Calculated properties

- ZrPtSe<sub>2</sub>Te<sub>2</sub> (Cm): rVV10 atomic volume 26.5 Å3/atom
- Mg<sub>4</sub>Mn<sub>4</sub>Si<sub>3</sub>Ge (I4mm), +1.5% strain applied along the [110] axis: PET-OMat-S (machine-learned potential) (remark: not the ground state) atomic volume 15.8 Å3/atom
- In<sub>3</sub>Pb (Pm-3m): GGA-PBEsol atomic volume 27.0 Å3/atom
- Ca<sub>3</sub>TaO<sub>4</sub> (P2/c): GGA-PBEsol atomic volume 12.3 Å3/atom
- Na4H2O2BrCl (Pm), -3% uniaxial strain along [010]: PET-OMat-S (machine-learned potential) atomic volume 16.5 Å3/atom
- BaCdO<sub>2</sub> (R-3m): r²SCAN atomic volume 16.6 Å3/atom; vs expt.: BaCdO2 (Pnma): volume = 16.86 Å³/atom (diffraction)
- BaSrMgP2 (Cmc21): r²SCAN atomic volume 28.6 Å3/atom
- In3BN2P2 (P-4m2), -1.5% biaxial strain in the (001) plane: TM atomic volume 16.4 Å3/atom
- NaYO<sub>2</sub> (P6<sub>3</sub>/mmc), +2% strain applied along the [11-20] axis: HSE06 atomic volume 14.2 Å3/atom; vs expt.: unstrained NaYO2 (C2/c): volume = 13.62 Å³/atom (diffraction)
- Ba<sub>2</sub>Bi<sub>2</sub>O<sub>2</sub>Te<sub>3</sub> (C2/m): MACE-MPA-0 (machine-learned potential) atomic volume 31.5 Å3/atom
- Nb4InGa (C2/m): r²SCAN atomic volume 18.2 Å3/atom
- SrMgO<sub>2</sub> (R-3m): rigid-ion Morse (force field) atomic volume 13.0 Å3/atom
- In<sub>2</sub>PdClBr<sub>3</sub> (Amm2): BLYP atomic volume 38.0 Å3/atom
- Zr<sub>4</sub>HfGa (P4/mmm): PET-OMAD-S (machine-learned potential) (remark: doubtful: it relaxed to a cell whose proportions differ from the given one's by over 8%) atomic volume 20.9 Å3/atom
- CrB-type YSi: WC atomic volume 21.1 Å3/atom
- PtAu3 (P4/mmm): MACE-MPA-0 (machine-learned potential) atomic volume 17.4 Å3/atom